Computed values

crystal; space group; system; method; remark; direction-averaged hole mass m_h (harmonic mean) [m_0]; experiment
HfLaPO6; P312; at the lattice parameters of LaHfSbO6; LDA; -; 3.634; -
Na2BeSiTeSe3; P1; -; PBEsol; -; 0.474; -
AuSb3O6; P2/m; at 15 GPa; TASK; -; 1.785; -
YLiO2; P4/nmm; -; TPSS; doubtful; 1.795; -
AlBN2; P-4m2; (110)-plane biaxial strain: -1.5%; GLLB-SC; doubtful; 0.918; -
β-oxygen; R-3m; (0001)-plane biaxial strain: +1%; LDA; doubtful; 3.124; -
β-iron disilicide; -; (010)-plane biaxial strain: -1%; mTASK; -; 0.280; unstrained FeSi2 (Cmce): hole mass = 0.9 m_e (multi-band fit to Udono's measured conductivity)
Ga3Se2S; P3m1; -; TASK; -; 0.555; -
SnSrS3; Cmcm; -; PBEsol; doubtful: the gap is so narrow that the bands may be inverted; 0.340; -
Cd2Pb3S5; I4/mmm; -; r2SCAN+rVV10; -; 0.240; -
NiSrSO6; P312; (0001)-plane biaxial strain: +0.5%; HSE06; doubtful; 3.310; -
Zn3Mg2STe4; R3m; -; MS2; -; 0.300; -